2H-LiTaSe2 [P63/mmc]
functional: HSE06
calculated VBM–CBM gap: 1.14 eV

WBO3 [R-3c]
functional: r2SCAN
modulus of elasticity in shear: 61 GPa
Young's modulus E: 166 GPa

In2B3Se3 [P-1]
functional: HSE06
calculated VBM–CBM gap: 1.88 eV

Heusler Cu2HfAl (221) [Fm-3m]
functional: PBEsol
specific surface energy: 2.10 J/m2

magnesium telluride (MgTe) [Pnnm]
functional: r²SCAN+rVV10
mean atomic volume: 33.8 Å³/atom
measured: MgTe (P63mc): volume = 33.00 Å³/atom (diffraction)

NaCa2GdFe4Ti8O24 [Pmm2]
functional: HSE06, on the structure from r²SCAN+U
high-frequency dielectric constant ε∞: 5.54

La3Mg2Nb3O14 [P1]
functional: r2SCAN
net magnetization: 0.00 Bohr magnetons per atom

Rb8In27Sb19 [R3], temperature: 150
functional: r²SCAN+rVV10
max. principal κL (150 K, BTE, r2SCAN): 0.76 W/m-K
κL (avg., isotopically pure, 150 K, r2SCAN-BTE): 0.73 W/m-K
four-phonon scattering rate of heat-carrying phonons normalized to their total rate at 150 K (Boltzmann equation, r2SCAN functional): 14.3 %
cutoff MFP giving half of the total lattice thermal conductivity at 150 K by the BTE with the r2SCAN meta-GGA: 52.6 nm
a-axis lattice thermal conductivity at 150 K (r2SCAN, phonon BTE): 0.71 W/m-K
b-axis κl at T = 150 K obtained by solving the BTE with the r²SCAN functional: 0.71 W/m-K